Simulation summary

Formula; Space group; Case; Theory; Result; expt.
K2Am2Ti3O10; #42; -; r²SCAN; "electron density-of-states effective mass 4.7 m_0; effective density of states in the conduction band at 300 K 2.6e+20 per cm³; separation between the lowest conduction band and the next one of the same spin 0.02 eV; separation between the spin-up and spin-down conduction band minima 1.12 eV; mh 3.3 m_0; effective hole mass for density of states calculations 4.3 m_0"; -
Li3Ce2YSe6; #12; -; r2SCAN shifted to the HSE06 gap; "RI (λ = 589 nm, ⊥ ab plane) 2.26; refractive index along the a axis at 589 nm 2.35; refractive index along the b axis at 589 nm 2.35"; -
Zr2Nb2Ru; I4/mmm; -; r²SCAN; ΔHf -0.26 eV per atom; -
Cs3NdNb2O8; #164; -; r²SCAN; energy separation ΔE to the next valence band 0.00 eV; -
C7H7CoNO6; #15; -; r2SCAN+rVV10; mean atomic volume 9.2 Å³ per atom; volume = 9.58 Å³/atom (293 K, diffraction)
Sr2CuCrO3S; #129; -; r²SCAN; "average Bader volume of Sr 16.2 Å³; average Bader volume of Cu 12.5 Å³; average Bader volume of Cr 8.3 Å³; average Bader volume of O 13.5 Å³; average Bader volume of S 22.9 Å³"; -
ZnTiSiO5; #9; -; r²SCAN; "elastic constant C44 53.2 GPa; elastic constant C55 69.6 GPa; elastic constant C66 83.0 GPa; elastic constant C15 15.7 GPa; elastic constant C25 -8.2 GPa; elastic constant C35 -10.1 GPa"; -
Zr2Si2TeS; #99; -; r²SCAN; "Si-site Vzz -5.27 ×10²¹ V/m²; silicon electric field gradient (EFG) asymmetry parameter 0.01; Te-site Vzz 5.31 ×10²¹ V/m²; tellurium electric field gradient (EFG) asymmetry parameter 0.00; S-site Vzz -4.81 ×10²¹ V/m²; sulfur electric field gradient (EFG) asymmetry parameter 0.00"; -
RbAcGeSe4; #11; -; r2SCAN+rVV10; "shortest Ge–Se distance 2.32 angstrom; shortest Ac–Se distance 3.12 angstrom; shortest Rb–Se distance 3.51 angstrom"; -
tetragonal MnCuAs; -; -; r²SCAN; average interband ε₂ between 800 and 2500 nm 16; -
Pd8SnTe2; #12; -; r²SCAN; "average Bader volume of Pd 16.5 Å³; average Bader volume of Sn 15.8 Å³; average Bader volume of Te 20.5 Å³"; -
YbNb(BO3)2; #148; -; r²SCAN; "imaginary part of the interband dielectric function at 3 eV 0.38; imaginary part of the interband dielectric function at 5 eV 1.7"; -
C28H28MnN6O12; #2; -; r2SCAN+rVV10; "Mn-site Vzz -5.08 ×10²¹ V/m²; manganese electric field gradient (EFG) asymmetry parameter 0.09; Mn quadrupolar coupling constant CQ (absolute value) 40.6 MHz; highest-frequency Mn NQR line 12.1 MHz"; -
Na2TiO2F; C2/m; -; r2SCAN+U; electron effective mass 3.50 m_0; -
Co2FeSi; #123; -; r²SCAN; "Si-site Vzz -1.82 ×10²¹ V/m²; silicon electric field gradient (EFG) asymmetry parameter 0.00"; -
ScNpO4; #65; -; r²SCAN; "electron density-of-states effective mass 21 m_0; effective density of states in the conduction band at 300 K 2.5e+21 per cm³; separation between the lowest conduction band and the next one of the same spin 0.06 eV; mh 12 m_0; effective hole mass for density of states calculations 23 m_0; valence band effective density of states Nv at 300 K 2.8e+21 per cm³"; -
Cs2Cu(SeO4)2; #2; -; r2SCAN+U; "energy above the ground-state hull 0.0 meV atom⁻¹; D_calc 3.72 g/cm3"; -
ordered MgTe0.5Se0.5; #160; -; r2SCAN+rVV10; bulk elastic modulus 44 GPa; -
Hf2AgN; #63; -; r²SCAN; "Hf-5d N(EF) per eV per Hf atom 0.44; Ag-4d N(EF) per eV per Ag atom 0.040; N-2p N(EF) per eV per N atom 0.049"; -
AgInTe2; #115; -; r2SCAN+rVV10; bulk elastic modulus 45 GPa; AgInTe2 (I-42d): bulk modulus = 34.01 GPa (powder)
NaEuFeH6; #216; -; r²SCAN; "Eu quadrupolar coupling constant CQ (absolute value) 107 MHz; highest-frequency Eu NQR line 32.0 MHz; Fe-site Vzz 8.62 ×10²¹ V/m²; iron electric field gradient (EFG) asymmetry parameter 0.00; H-site Vzz 0.85 ×10²¹ V/m²; hydrogen electric field gradient (EFG) asymmetry parameter 0.22"; -
CaLaPt4; #216; -; r²SCAN; ΔHf -1.11 eV per atom; -
CaLaIrPd; #216; -; r²SCAN; "average Bader volume of Ca 12.9 Å³; average Bader volume of La 20.6 Å³; average Bader volume of Ir 30.0 Å³; average Bader volume of Pd 24.8 Å³"; -
Ag3CuCl8; #12; -; r2SCAN+U+rVV10; "occupation n_4d per Ag atom 9.5; occupied Ag 4d band centre relative to the VBM -3.32 eV; occupation n_3d per Cu atom 9.3; occupied Cu 3d band centre relative to the VBM -3.84 eV; occupation n_3p per Cl atom 5.4; occupied Cl 3p band centre relative to the VBM -2.60 eV"; -
La2SiAt2; P-3m1; -; r2SCAN+rVV10 shifted to the HSE06 gap; "calculated absorption threshold measured from the band-gap energy 0.12 eV; lowest photon energy with direct absorption coefficient α_dir ≥ 10 μm⁻¹ 0.74 eV; direct optical absorption coefficient α at λ = 589 nm 28 per μm; photovoltaic efficiency limit of a 0.5 μm film from direct optical transitions 16.8 %"; -
BaZnSn4; #63; Mössbauer hyperfine parameters of 119Sn; r²SCAN; mean isomer shift δ with respect to CaSnO3 or SnO2 2.25 mm/s; -
ilmenite CdSnO3; -; -; r2SCAN shifted to the HSE06 gap; "lowest photon energy with direct absorption coefficient α_dir ≥ 1 μm⁻¹ 3.27 eV; calculated absorption threshold measured from the band-gap energy 0.47 eV; lowest photon energy with direct absorption coefficient α_dir ≥ 10 μm⁻¹ 3.98 eV; direct optical absorption coefficient α at λ = 589 nm 0.00 per μm; photovoltaic efficiency limit of a 0.5 μm film from direct optical transitions 3.0 %"; -
La8SiTe4S3; #166; -; r2SCAN+rVV10; "σ_abs/V for a small spherical nanoparticle in water at λ = 400–700 nm 16 μm²/μm³; σ_abs/V for a small spherical nanoparticle in water at λ = 700–1350 nm 17 μm²/μm³"; -
Mg2AuAlSe4; #121; -; r2SCAN+rVV10; "electron density-of-states effective mass 0.18 m_0; effective density of states in the conduction band at 300 K 1.9e+18 per cm³; gap to the next-higher conduction band 1.17 eV; mh 2.5 m_0; effective hole mass for density of states calculations 6.1 m_0; valence band effective density of states Nv at 300 K 3.8e+20 per cm³"; -
MgRh2Ir; #44; -; r²SCAN; "average net Bader charge per Mg atom 1.61 e; average net Bader charge per Rh atom -0.41 e; average net Bader charge per Ir atom -0.80 e"; -
LaNi4Ga8; #139; -; r²SCAN; "shortest Ni–Ga distance 2.52 angstrom; shortest La–Ga distance 2.99 angstrom"; -
Ba2Pd6AlGe; #12; -; r²SCAN; "average net Bader charge per Ba atom 1.33 e; average net Bader charge per Pd atom -0.74 e; average net Bader charge per Al atom 1.66 e; average net Bader charge per Ge atom 0.11 e"; -